According to PBE, TiVCN (space group R3m, No. 160) (remark: doubtful: it includes the strain energy of another functional's geometry) has a formation energy per atom of -1.01 eV/atom.
According to RPBE, a nanosheet of AuAlSe2 (remark: doubtful) has an electron affinity (EA) of 4.59 eV.
At the PBEsol level, α-WO3 (space group P4/nmm, No. 129) (+0.75% biaxial strain in the (001) plane) (remark: doubtful) shows an electron band mass of 0.24 mₑ. Experimentally, unstrained WO3 (P21/c) has an electron mass of 0.9 m_e (298 K, approximate value).
At the PBE level, PtCu2Al (space group R-3m, No. 166) shows a formation energy per atom of -0.45 eV/atom.
According to PBE, ordered In0.5Ga0.5AsN2 (space group P3m1, No. 156) has a mean atomic volume of 14.2 Å3/atom.
At the PBEsol level, ordered Hf0.5Ti0.5O2 (space group P4/mmm, No. 123) shows a mean atomic volume of 9.9 Å3/atom.
At the LDA level, a nanosheet of ordered Zr0.5Ti0.5Te2 shows a workfunction of 5.11 eV.
According to PBEsol, Ru4RhCo3 (space group Pmm2, No. 25) (+2% biaxial strain in the (001) plane) has a maximum first-shell Co–neighbour separation r_max of 2.688 Å and an ε_zz (z normal to the (001) plane) of -1.371 %.
At the GLLB-SC level, In3BP4 (space group P-43m) (at 1.5 GPa) shows a hole effective mass (harmonic mean over directions) of 0.495 mₑ.
According to RPBE, SrPbRu2O6 (space group I-42m, No. 121) (+2% biaxial strain in the (110) plane) has a magnetic moment per atom of 0.34 μB/atom.
At the MACE-MPA-0 (machine-learned potential) level, Mg6SSe4Te (space group P3m1, No. 156) shows an incompressibility of 46 GPa.
At the LAK level, a nanosheet of GaSe shows an E_vac − E_VBM of 6.04 eV.
At the PBE+D3(BJ) level, HfMoSe4 (space group P-3m1) (+1.5% biaxial strain in the (0001) plane) shows an ε_zz (z normal to the (0001) plane) of -0.637 %.
At the PBEsol level, Ga8P3NAs4 (space group R3m, No. 160) shows a formation energy per atom of -0.26 eV/atom.
At the PET-OMat-S (machine-learned potential) level, CeFeCoGe2 (space group I-4m2, No. 119) (remark: without LO-TO splitting) shows a maximum zone-center phonon frequency (no LO-TO splitting) of 301 cm⁻¹.
According to PBEsol, Sc2GaAl2P5 (space group Imm2, No. 44) has a computed minimum direct energy gap of 1.063 eV.
At the PBE0@PBE level, ordered Sn0.25Ge0.25Si0.5O2 (space group Immm, No. 71) shows a computed minimum direct energy gap of 5.264 eV.
According to r2SCAN+rVV10, PbGeS2 (space group Pmc21, No. 26) (remark: doubtful: it includes the strain energy of another functional's geometry) has a formation energy per atom of -0.52 eV/atom.
At the MACE-MPA-0 (machine-learned potential) level, Ga2O2Se (space group I4/mmm) shows a formation energy per atom of -1.05 eV/atom.
At the PBE level, Bi2PbSnO6 (space group Pmm2, No. 25) shows a hole effective mass (harmonic mean over directions) of 1.107 mₑ.
At the PBE level, IrCo3Si4 (space group R3, No. 146) shows a mean atomic volume of 11.6 Å3/atom.
According to LDA, half-Heusler TaFeSb (space group F-43m, No. 216) has a hole effective mass (harmonic mean over directions) of 0.950 mₑ.
According to PBEsol, AgAsSe2 (space group P3m1) has a formation energy per atom of 0.00 eV/atom. As measured, AgAsSe2 (phase not stated) has a formation enthalpy of -54.4 kJ/mol (298 K, EMF).
According to PET-OMAD-S (machine-learned potential), YPb2TaO6 (space group Amm2, No. 38) (+3% uniaxial strain along [010]) has a lowest ω_opt(Γ) (< 0 if imaginary) of 41.48 cm⁻¹.
At the PBE level, a nanosheet of NbS2 shows a workfunction of 6.10 eV.
According to PBE, W5Mo2 (space group C2/m, No. 12) (-2.4% biaxial strain in the (010) plane) has an average DOS within approximately ±0.2 eV of the Fermi level of 0.503 states/eV per atom, a total energy per atom referenced to zero strain of 30.22 meV/atom and a direction-averaged in-plane stress σ_ip (positive for tension) of -13.38 GPa.
According to PBEsol, Hf2VNiSi4 (space group Pm, No. 6) has a mean atomic volume of 15.1 Å3/atom.
At the HSE06 level, WSe3 (space group P4/ncc, No. 130) (-2% biaxial strain in the (001) plane) shows a computed E_g of 0.66 eV.
According to rSCAN, Ba2PbSnO6 (space group P4/mmm, No. 123) (remark: doubtful: it includes the strain energy of another functional's geometry) has a formation energy per atom of -2.25 eV/atom.
At the rev-vdW-DF2 level, c-BN shows a mean atomic volume of 5.9 Å3/atom. Measurements on it find a volume of 5.91 Å³/atom (diffraction).
At the LDA level, Ge2Sc2Te5 (space group P3m1) shows an average DOS within approximately ±0.4 eV of the Fermi level of 0.229 states/eV per atom.
At the optB88-vdW level, ordered SnS0.25Te0.75 (space group Pm, No. 6) shows a formation energy per atom of -0.38 eV/atom.